Computed values

compound & space group & case & method & remark & calculated smallest valence-to-conduction band gap at the same k-point [eV] & expt. \\
\hline
ordered Si0.5Sn0.5 & Pnnm & - & LAK & - & 1.197 & - \\
hafnium(IV) nitride & C2/m & (001) face, 5.4 Å film & HSEsol & - & 3.155 & bulk Hf3N4 (cubic (c-Hf3N4), I-43d): band gap 1.8 eV \\
Sn2Ge3C & Imm2 & (100) face, 9.7 Å film & HSE06 & - & 0.476 & - \\
Zn3Cd2STe4 & R3m & - & LDA & doubtful: the gap is so narrow that the bands may be crossed or inverted & 0.032 & - \\
PbSr3Te4 & P4/mmm & - & PBEsol & - & 1.314 & - \\
ZnBeS2 & Pmn21 & (110) face, 9.7 Å film & SCAN & - & 2.457 & - \\
Mo2SSe2Te & Cm & 2D form, 3 layers & mTASK & - & 1.124 & - \\
SnGe2Se2Te & Cmc21 & - & HLE17 & - & 1.197 & - \\
ordered CdSe0.6Te0.4 & R3m & (010) face, 8.8 Å film & HSE06 & - & 2.120 & CdSe0.6Te0.4 (hexagonal, P63mc): band gap 1.55 eV (film, optical absorption) \\
Mg2CaP2O8 & P-3 & (10-11) face, 3.8 Å film & HSE06 & - & 6.203 & - \\
ordered Mg0.5Cd0.5Te & R3m & (11-20) face, 6.9 Å film & mBEEF & - & 2.358 & - \\
Cu2HgSiS2Se2 & Fmm2 & (110) surface, 13.9 Å film & PBEsol+D3(BJ) & doubtful: the gap is so narrow that the bands may be crossed or inverted & 0.121 & - \\